Calculated properties

ordered TiNiSi0.5Ge0.5 (space group P21/m, monoclinic), at a pressure of 4 GPa by HSE -> volume per atom 13.0 Å3/atom
ordered CaPd2As1.5Sb0.5 (space group P-4m2, tetragonal) by N12 -> volume per atom 19.2 Å3/atom
cubic RbCdF3 by r²SCAN -> volume per atom 17.4 Å3/atom
Pb5Ge2Sn3 (space group Imm2) by GGA-PBEsol -> volume per atom 35.4 Å3/atom
HfCrIr6 (space group P4/mmm, tetragonal) by r²SCAN -> volume per atom 14.6 Å3/atom
Ti3Nb3Ge2Si (space group P-62m, hexagonal) by GGA-PBEsol -> volume per atom 15.9 Å3/atom
wurtzite LiBr (space group P63mc), at 4.5 GPa by PET-OMat-S (machine-learned potential) -> volume per atom 21.7 Å3/atom; vs measured: LiBr (Fm-3m) at ambient pressure: volume 20.81 Å³/atom (diffraction)
Au2Cu (space group Fmmm, orthorhombic), ordered I4/mmm structure by PET-MAD-S 1.6 (machine-learned potential) -> volume per atom 15.8 Å3/atom
CuTaVO6 (space group P-1, triclinic), ordered P-1 structure with 33% unlike-atom pairs by GGA-PBEsol (remark: not the ground state) -> volume per atom 11.6 Å3/atom
L10 CoNi, initialized in the P4/mmm phase by MEAM (force field) -> volume per atom 11.0 Å3/atom
KLiCrO4 (space group I-4), +1% biaxial strain in the (001) plane by r²SCAN -> volume per atom 17.5 Å3/atom; vs measured: unstrained KLiCrO4 (Pna21): volume 15.01 Å³/atom (diffraction)
Y2W (space group I4/mmm, tetragonal) by GGA-PBEsol -> volume per atom 25.3 Å3/atom
ordered Zr0.5Ti0.5PdCuAl (space group P-4m2, tetragonal), uniaxial [001] strain of +2.25% by r2SCAN-L -> volume per atom 15.2 Å3/atom
Nb4Co3Ni3Ti2 (space group Pm) by GGA-PBEsol -> volume per atom 13.3 Å3/atom
AgCu (space group R-3m, rhombohedral), uniaxial [0001] strain of +1.5% by GGA-PBEsol -> volume per atom 14.4 Å3/atom
Li3GaN2 (space group Ia-3, cubic) by PET-OMat-S (machine-learned potential) -> volume per atom 9.4 Å3/atom; vs measured: volume 9.20 Å³/atom (diffraction)
FePt2Ga (space group I4/mmm, tetragonal), uniaxial [001] strain of -1% by WC -> volume per atom 14.1 Å3/atom
C4H6Cl10Ge4 (space group P-1, triclinic), uniaxial [010] strain of +0.5% by r2SCAN+D3(BJ)-ATM -> volume per atom 19.6 Å3/atom
Cd3HfRh8 (space group P3m1, trigonal) by PET-MAD-S 1.6 (machine-learned potential) -> volume per atom 16.2 Å3/atom
ScAuGa (space group P-6m2, hexagonal) by OFR2 -> volume per atom 17.9 Å3/atom
Ti3RuZn2 (space group P4/mmm), +3% uniaxial strain along [001] by r²SCAN -> volume per atom 15.1 Å3/atom
RbCdCl2Br (space group P4/mmm, tetragonal), uniaxial [001] strain of -1% by CHGNet 0.3.0 (machine-learned potential) -> volume per atom 31.4 Å3/atom
ZnMn2TiO6 (space group R3) by GGA-PBEsol -> volume per atom 9.9 Å3/atom
W4Ru2CoCu (space group Amm2, orthorhombic) by MACE-MPA-0 (machine-learned potential) -> volume per atom 14.3 Å3/atom
PbO2 (space group Pnma, orthorhombic), (010) in-plane biaxial strain of -0.75% by MACE-MPA-0 (machine-learned potential) -> volume per atom 13.8 Å3/atom; vs measured: unstrained PbO2 (P42/mnm): volume 13.88 Å³/atom (diffraction)
Ba2TlNbO6 (space group R-3), +1.6% uniaxial strain along [0001] by HSE -> volume per atom 14.9 Å3/atom
La3IrNi2Pb3 (space group P-62m), -0.75% biaxial strain in the (0001) plane by r²SCAN -> volume per atom 23.4 Å3/atom
Fr3RbCu4 (space group Pmmm), -1% biaxial strain in the (001) plane by PET-MAD-S 1.6 (machine-learned potential) -> volume per atom 39.8 Å3/atom
Sr2RuS4 (space group I4/mmm, tetragonal), at a pressure of 2 GPa by r²SCAN -> volume per atom 22.2 Å3/atom
delafossite ScCuO2 (space group R-3m), +1.5% biaxial strain in the (0001) plane by TPSS -> volume per atom 13.3 Å3/atom; vs measured: unstrained ScCuO2 (R-3m): volume 12.75 Å³/atom (diffraction)
LiAu4 (space group Immm, orthorhombic) by GGA-PBEsol -> volume per atom 16.3 Å3/atom
Rb4HfS4 (space group I-42m, tetragonal), at a pressure of 1 GPa by HSE -> volume per atom 40.4 Å3/atom